Formula  Space group  Case  Functional  Remark  Calculated band gap [eV]  measured
kotulskite (PdTe)  -  -2.4% uniaxial strain along [0001]  PBEsol+SOC  -  0.00  unstrained PdTe (P63/mmc): band gap = 0 eV (a metal, no gap)
cubic antiperovskite Na$_3$OCl  -  +0.5% biaxial strain in the (001) plane  HSE06@PBE  -  3.69  -
rock-salt RbI  -  -  GW (G0W0 from PBE)  -  5.96  band gap = 6.1 eV (rocksalt)
rhombohedral Al$_4$C$_3$  R$\bar{3}$m  at 8 GPa  LDA  -  1.38  Al4C3 (R-3m) at ambient pressure: band gap = 2.3 eV (single crystal, optical absorption)
antifluorite Na$_2$Se  -  +3% biaxial strain in the (001) plane, other dimensions held  HSE06@PBE  -  2.71  -
NaInF$_2$  R$\bar{3}$m  -  HSE06+D3(BJ)  -  0.00  -
LiInSe$_2$  R$\bar{3}$m  -  LDA  -  0.70  LiInSe2 (Pna21): band gap = 2.86 eV
cubic BAs  F-43m  +3% biaxial strain in the (001) plane, other dimensions held  LDA  -  0.81  unstrained BAs (zincblende, F-43m): band gap = 1.82 eV
zinc-blende ZnS  F$\bar{4}$3m  +2.4% biaxial strain in the (001) plane, other dimensions held  HSE06@PBE  -  3.12  unstrained ZnS (zincblende, F-43m): band gap = 3.54 eV (300 K, direct)
ScAlN$_2$  P4/mmm  -  PBE0  -  2.48  -
HfNbN  P4/nmm  on the lattice of TaNbN  r²SCAN  -  0.00  -
NiAs-type ScTe  P6$_3$/mmc  +2.4% uniaxial strain along [0001], other dimensions held  r²SCAN  -  0.00  -
InGaB$_2$N$_4$  I$\bar{4}$  -  GGA-PBE  -  2.80  -
zinc-blende BeTe  -  -  GW (G0W0 from LDA)  -  2.76  band gap = 2.8 eV
BeAl$_2$Rh$_3$  P$\bar{3}$m1  -  LDA  -  0.00  -
rutile-type MgH$_2$  -  -  HSE06@PBE  -  4.81  -
antifluorite Li$_2$Te  -  -  GLLB-SC  -  4.28  -
NbTiN$_2$  R3m  -  LDA  -  0.00  -
rock-salt LaP  Fm-3m  at 2 GPa  WC+SOC  -  0.00  -
rock-salt BaSe  -  at 1 GPa  revPBE  -  1.99  BaSe (NaCl type, Fm-3m) at ambient pressure: band gap = 3.42 eV (single crystal, 2 K, indirect, X conduction band to Γ valence band)
cubic ZrOS  -  -  GGA-PBEsol  -  2.36  -
rhombohedral KNbO$_3$  -  at 6 GPa  GW (G0W0 from PBE)  -  3.14  -
ReSTe  F$\bar{4}$3m  -  HSE  -  0.60  -
marcasite-type RuP$_2$  -  -  GW (G0W0 from PBE)  -  0.91  optical gap = 0.8 eV (298 K)
WGeSi  Fdd2  on the lattice of TiGeSi  r²SCAN  -  0.00  -
cubic LaH$_2$  -  -0.5% biaxial strain in the (001) plane  WC  -  0.00  unstrained LaH2 (Fm-3m): band gap = 0 eV (a metal, no gap)
Mg2GeO4  Fd-3m  +2.25% biaxial strain in the (001) plane  AM05  -  2.96  Mg2GeO4 (spinel, Fd-3m): optical gap = 5.1 eV (film, spectroscopic ellipsometry)
Ca$_2$Pd$_2$Cd  Immm  -  GGA-PBEsol  -  0.00  -
2H-SiGe  -  +3.6% biaxial strain in the (0001) plane, other dimensions held  LDA  doubtful: the gap is so narrow that the bands may be crossed or inverted  0.02  Si0.5Ge0.5 (alloy, amorphous): optical gap = 1.43 eV (film, hydrogenated a-Si,Ge:H, about 50 at.% Ge, magnetron sputtered, Tauc plot)
cubic CdS  F$\bar{4}$3m  -  GGA-PBEsol  -  1.01  band gap = 2.4 eV (sphalerite)
c-BN  -  -  GW (G0W0 from PBE)  -  6.07  band gap = 6.1 eV (cubic, single crystal, indirect, absorption onset, reflectance and transmittance)
CaF2  Fm-3m  +1.5% uniaxial strain along [001], other dimensions held  HSE06@PBE  -  9.37  unstrained CaF2 (Fm-3m): band gap = 12.1 eV (bulk)